DFT results

r2SCAN run on MnAl2 (P4/mmm, tetragonal) finished: stiffness matrix element C12 = -11.42 GPa, stiffness matrix element C13 = 28.51 GPa, stiffness matrix element C33 = 298.2 GPa, stiffness matrix element C44 = 66.65 GPa, largest on-site spin moment = 2.232 μ_B, isotropic Poisson ratio (VRH) = 0.187
PBEsol run on TiFeNi2 (I4/mmm, tetragonal), lattice fixed to that of TiFePt2 (remark: doubtful) finished: stiffness matrix element C12 = 50.71 GPa, stiffness matrix element C13 = 43.79 GPa, stiffness matrix element C33 = 144.9 GPa, stiffness matrix element C44 = 63.76 GPa, largest on-site spin moment = 2.570 μ_B, isotropic Poisson ratio (VRH) = 0.212
rVV10 run on TiFe2Cd (P4/mmm, tetragonal) (remark: doubtful) finished: stiffness matrix element C12 = 82.40 GPa, stiffness matrix element C13 = 123.9 GPa, stiffness matrix element C33 = 159.4 GPa, stiffness matrix element C44 = 110.1 GPa, largest on-site spin moment = 1.574 μ_B, magnetocrystalline anisotropy K per atom (K > 0 for an easy axis) = 0.104 meV/atom
PBEsol run on Co2NiIn (P4/mmm) finished: stiffness matrix element C12 = 183.5 GPa, stiffness matrix element C13 = 143.0 GPa, stiffness matrix element C33 = 223.7 GPa, stiffness matrix element C44 = 102.9 GPa, largest on-site spin moment = 1.438 μ_B, isotropic Poisson ratio (VRH) = 0.347
r2SCAN run on Cu2MnGa (Fm-3m, cubic) finished: stiffness matrix element C12 = 122.4 GPa, stiffness matrix element C44 = 96.69 GPa, largest on-site spin moment = 3.884 μ_B, isotropic Poisson ratio (VRH) = 0.363
PBEsol run on half-Heusler MnPtSn (F-43m, cubic) finished: stiffness matrix element C12 = 106.9 GPa, stiffness matrix element C44 = 34.87 GPa, largest on-site spin moment = 3.586 μ_B, isotropic Poisson ratio (VRH) = 0.388, longitudinal wave velocity of the polycrystalline aggregate = 3.891 km s⁻¹, transverse acoustic velocity vT in polycrystalline form = 1.665 km s⁻¹; vs lab value: ordered moment 3.52 μB (cubic half-Heusler, for Mn, 2 K, powder neutron diffraction)
LDA run on UPtSn (F-43m) finished: stiffness matrix element C12 = 100.8 GPa, stiffness matrix element C44 = 35.05 GPa, largest on-site spin moment = 1.796 μ_B, isotropic Poisson ratio (VRH) = 0.362, longitudinal wave velocity of the polycrystalline aggregate = 3.798 km s⁻¹, transverse acoustic velocity vT in polycrystalline form = 1.765 km s⁻¹
r2SCAN run on Mn2AlZn (P4/mmm, tetragonal) finished: stiffness matrix element C12 = 53.45 GPa, stiffness matrix element C13 = 66.97 GPa, stiffness matrix element C33 = 112.8 GPa, stiffness matrix element C44 = 102.0 GPa, largest on-site spin moment = 3.272 μ_B, isotropic Poisson ratio (VRH) = 0.210
PBEsol run on L10 manganese aluminum finished: stiffness matrix element C12 = 49.60 GPa, stiffness matrix element C13 = 116.8 GPa, stiffness matrix element C33 = 160.4 GPa, stiffness matrix element C44 = 134.8 GPa, largest on-site spin moment = 2.317 μ_B, isotropic Poisson ratio (VRH) = 0.247; vs lab value: MnAl (τ, P4/mmm): ordered moment 1.94 μB (for Mn)
PBEsol run on FeGa (Pm-3m) finished: stiffness matrix element C12 = 166.9 GPa, stiffness matrix element C44 = 137.6 GPa, largest on-site spin moment = 0.718 μ_B, isotropic Poisson ratio (VRH) = 0.301, longitudinal wave velocity of the polycrystalline aggregate = 5.996 km s⁻¹, transverse acoustic velocity vT in polycrystalline form = 3.198 km s⁻¹
PBEsol run on CoNi2Ge (P4/mmm, tetragonal) finished: stiffness matrix element C12 = 192.2 GPa, stiffness matrix element C13 = 160.7 GPa, stiffness matrix element C33 = 331.1 GPa, stiffness matrix element C44 = 128.5 GPa, largest on-site spin moment = 0.629 μ_B, magnetocrystalline anisotropy K per atom (K > 0 for an easy axis) = 0.070 meV/atom
PBEsol run on Ru3Ga (Fm-3m) finished: stiffness matrix element C12 = 257.8 GPa, stiffness matrix element C44 = 135.6 GPa, largest on-site spin moment = 0.919 μ_B, isotropic Poisson ratio (VRH) = 0.398
PBEsol run on TiFeRhGe (F-43m) finished: stiffness matrix element C12 = 217.1 GPa, stiffness matrix element C44 = 89.58 GPa, largest on-site spin moment = 0.997 μ_B, isotropic Poisson ratio (VRH) = 0.436
r2SCAN run on FeRhPd2 (P4/mmm, tetragonal) finished: stiffness matrix element C12 = 192.5 GPa, stiffness matrix element C13 = 153.6 GPa, stiffness matrix element C33 = 277.8 GPa, stiffness matrix element C44 = 114.6 GPa, largest on-site spin moment = 3.430 μ_B, isotropic Poisson ratio (VRH) = 0.313
r2SCAN run on WRhNi2 (P4/mmm), on the lattice of TaRhNi2 finished: stiffness matrix element C12 = 206.5 GPa, stiffness matrix element C13 = 191.9 GPa, stiffness matrix element C33 = 306.5 GPa, stiffness matrix element C44 = 140.5 GPa, largest on-site spin moment = 0.427 μ_B, isotropic Poisson ratio (VRH) = 0.337
PBEsol run on titanium(III) nitride (TiN) (P-6m2, hexagonal) finished: stiffness matrix element C12 = 162.0 GPa, stiffness matrix element C13 = 90.85 GPa, stiffness matrix element C33 = 757.7 GPa, stiffness matrix element C44 = 116.2 GPa, largest on-site spin moment = 0.343 μ_B, isotropic Poisson ratio (VRH) = 0.245; vs lab value: TiN (Fm-3m): Poisson's ratio 0.25